formula & space group & case & method & remark & result & experiment \\
\hline
ordered In$_{0.5}$Ga$_{1.5}$O$_3$ & Cm & +1.5% biaxial strain in the (001) plane & HSE06@PBE & - & computed band gap 3.1 eV & In0.5Ga1.5O3 (alloy): band gap = 4.55 eV (PLD film) \\
Lu$_2$Sc$_2$Si$_3$ & P$\bar{6}$m2 & - & PET-OMAD-S (machine-learned potential) & - & energy of formation -0.3 eV/atom & - \\
GaAl3N4 & P3m1 & - & DFT (PBEsol) & - & density 4.013 g/cm³; mean distance to the nearest neighbour 1.903 Å; lattice constant a 3.130 Å; lattice constant c 10.08 Å; mean distance from the Ga site to its 4 nearest neighbours 1.934 Å & - \\
TaSbS$_5$ & I4mm & - & SevenNet-l3i5 (machine-learned potential) & - & volume 38 Å³/atom & - \\
La$_3$RuAl$_2$O$_9$ & P4/mmm & - & SevenNet-l3i5 (machine-learned potential) & - & volume 12 Å³/atom & - \\
InTe & P-6m2 & - & PBE+D3(BJ) & - & volume 35 Å³/atom & InTe (Fm-3m): volume = 29.22 Å³/atom (diffraction) \\
PdCo$_2$Ni & P2$_1$/m & +1% biaxial strain in the (100) plane & EAM (force field) & - & energy relative to the unstrained cell 1.895 meV/atom; mean in-plane stress, positive in tension 2.479 GPa & - \\
Cu$_2$Cd & P6$_3$/mmc & - & DFT (PBEsol) & - & lattice constant a 4.969 Å; lattice constant c 15.86 Å; density 9.383 g/cm³; mean distance to the nearest neighbour 2.585 Å & a = 5, c = 16.17 Å (MgNi2 type) \\
Ge2STe & P4/mmm & - & DFT (PBE) & - & volume 24 Å³/atom & - \\
Al5P3As2 & I-4m2 & - & DFT (PBEsol) & - & energy of formation -0.5 eV/atom & - \\
AlN & P63/mmc & - & DFT (PBE) & - & energy relative to the wurtzite structure 330.8 meV/atom & - \\
Sc$_2$SeTe$_2$ & - & 2D sheet, +3% uniaxial strain in its plane, at right angles to a shortest lattice vector, other dimensions held & DFT (PBE) & - & computed band gap 0.8 eV & - \\
VAl$_2$Ge & P4/mmm & - & DFT-LDA & - & density of states within about 0.2 eV of the Fermi level 0.774 states/eV per atom; mean Fermi velocity 3.264 10⁵ m/s; spin polarisation near the Fermi level 16.00 %; largest spin moment on one atom 0.863 μB & - \\
ordered Hf$_{0.75}$Zr$_{0.25}$O$_2$ & Pmm2 & +1.6% biaxial strain in the (100) plane & HSE06@PBE & - & computed smallest direct gap 6.389 eV & - \\
PbSnMoO6 & P312 & - & DFT (PBEsol) & doubtful & mean electronic relative permittivity 6.551; long-wavelength refractive index (mean over directions) 2.559 & - \\
ordered Ge$_{0.5}$Si$_{2.5}$N$_4$ & I$\bar{4}$ & -3% uniaxial strain along [110] & HSE06 hybrid DFT & - & computed band gap 5.2 eV & - \\